First-principles data

Formula; Space group; Case; experiment; Functional; Remark; Result
BMg₃N₃; P4/mmm; Co_B, 1 out of 8; -; DFT (r2SCAN); -; "lattice constant a 3.084 Å; lattice constant c 7.892 Å; mean distance from the doped site to its 2 nearest neighbours 1.745 Å; change in volume per atom 0.585 %"
Y3Ru2Zn; P4/mmm; (101) surface, 12.9 Å film; -; DFT (r2SCAN); -; work function 3.38 eV
Mn₃Sn; P6₃/mmc; Cd_Sn, 1 out of 6; -; DFT (PBEsol); -; "lattice constant a 5.367 Å; lattice constant c 4.236 Å; mean distance from the doped site to its 12 nearest neighbours 2.703 Å; change in volume per atom -0.253 %"
Ca2MgAsSb; Cmc21; -; -; r2SCAN+D3(BJ); -; hole mass (harmonic mean over directions) 0.830 m_e
Ga₄Ge₄STe₃; Pm; -; -; PET-OMat-S+D3(BJ) (machine-learned potential); -; volume 26.4 Å³/atom
AgLa₂OP₂ (110); C2/m; t_film = 4.0 Å; -; hybrid DFT (HSE06); -; surface energy 0.76 J/m2
Cd6Zn4Se2Te5S3; Pm; -; -; Stillinger-Weber (force field); -; "transverse speed of sound in a polycrystal 2.222 km/s; elastic Debye temperature 244.9 K"
Au₃Mn₂; Fmmm; Mn_Au× (14-fold site), 30-atom supercell; -; WC; -; "density of states within about 0.4 eV of the Fermi level 0.537 states/eV per atom; spin polarisation near the Fermi level -9.62 %; net spin moment of the cell 4.321 μB; largest spin moment on one atom 3.890 μB"
BaGa₂Mg₅ (010); Immm; t_film = 12.2 Å; -; HSE12; doubtful: it includes the strain energy of another functional's geometry; surface energy 0.71 J/m2
CoZn₄Zr; Pmma; V_Co×, 24-atom supercell; -; DFT (PBEsol); -; density of states within about 0.4 eV of the Fermi level 0.549 states/eV per atom
double perovskite GdO₆RuSr₂; -; Oᵢ×, 40-atom supercell, elemental reference states; -; DFT (PBEsol); not the ground state; formation energy 0.96 eV
Pb3CdSn2Te6; Pm; neutral O interstitial, 24-atom cell; -; hybrid DFT (HSE06); -; density of states within about 0.4 eV of the Fermi level 0.290 states/eV per atom
Cr₃GaMn₂S₈; R3̄m; Fe_Mn, 1 out of 4; -; DFT (r2SCAN); -; "net spin moment of the cell 1 μB; largest spin moment on one atom 4.260 μB"
Cs3RbHg4; P1; -; -; HSE12s+SOC; doubtful: it includes the strain energy of another functional's geometry; energy of mixing from CsHg and RbHg in the P-1 structure 2.670 meV/atom
BaBiSe₃; P1̄; -; BaBiSe3 (orthorhombic BaBiSe3 type, P212121): band gap = 0.9 eV (powder, 300 K, diffuse reflectance); hybrid DFT (HSE06); -; "computed widest gap near the Fermi level 1.483 eV; computed gap between filled and empty levels 1.483 eV"
As₂LaMg₂; P3̄m1; -; -; DFT (PBEsol); -; density of states within about 0.4 eV of the Fermi level 0.374 states/eV per atom
AgW₅; -; film with its surfaces parallel to the (010) planes, parent-cubic {100} orientation, thickness of about 14 Å, with replacement of the outermost tungsten by rhenium; -; HSE12s; -; work function 4.34 eV
In₆PtSr₂ (101̄0); P3̄m1; t_film = 22.8 Å; -; hybrid DFT (HSE06); doubtful: it includes the strain energy of another functional's geometry; surface energy 0.52 J/m2
ilmenite-type NiO₃Ti; -; Sr_Ti, 1 out of 8; -; DFT (PBEsol); not the ground state; "net spin moment of the cell 14 μB; largest spin moment on one atom 1.496 μB"
Al₂CaMgPt₂ (101̄0); P3̄m1; t_film = 11.4 Å; -; DFT (r2SCAN); -; work function 4.35 eV
hexagonal YGaO3; P63cm; Pb substituting for Ga, 1 in 6; -; r2SCAN+rVV10; -; "net spin moment of the cell 1 μB; largest spin moment on one atom 0.208 μB"
PtS₆V₂; -; Ti_V in a sheet, 1 out of 6; -; DFT (r2SCAN); doubtful; work function 5.87 eV
Au₄CuPd₃; C2/m; V_Pd× (next to 8 Au and 4 Pd), 32-atom supercell, elemental reference states; -; hybrid DFT (HSE06); doubtful: it includes the strain energy of another functional's geometry; formation energy 1.09 eV
BSeTa; R3̄m; -; -; v2-sregTM; -; density of states within about 0.2 eV of the Fermi level 0.192 states/eV per atom
Al₂GaInS₆; R3; Hg_Al (site 1 of 2), 1 out of 6; -; hybrid DFT (HSE06); doubtful: a hybrid seldom loses a moment, so this one has probably kept a false state from its start; "computed widest gap near the Fermi level 2.069 eV; computed gap between filled and empty levels 0.000 eV; net spin moment of the cell 0.000 μB; largest spin moment on one atom 0.000 μB"
BaInGaO4; Imma; -; -; DFT (r2SCAN); -; volume 14.7 Å³/atom
rock-salt PbSe; Fm-3m; Ti substituting for Pb, 1 in 16; -; DFT (r2SCAN); -; "lattice constant a 6.136 Å; mean distance from the doped site to its 6 nearest neighbours 2.791 Å; change in volume per atom -2.202 %"
CrN₅Nb₄ (100); I4/m; t_film = 13.7 Å; -; DFT (r2SCAN); doubtful; work function 3.27 eV
Al₃Pt₅; Pbam; Ag_Pt (next to 5 Al and 7 Pt), 1 out of 20; -; DFT (r2SCAN); -; density of states within about 0.4 eV of the Fermi level 0.292 states/eV per atom
O₆PdPtSr (112̄0); P312; t_film = 7.8 Å; -; mBEEF; -; work function 6.71 eV
BaLiPdZn; R3m; -; -; PET-OMat-S (machine-learned potential); -; volume 25.1 Å³/atom
211 MAX phase AlCV₂; -; S_C, 1 out of 8; -; SevenNet-l3i5 (machine-learned potential); -; substitution energy 1.00 eV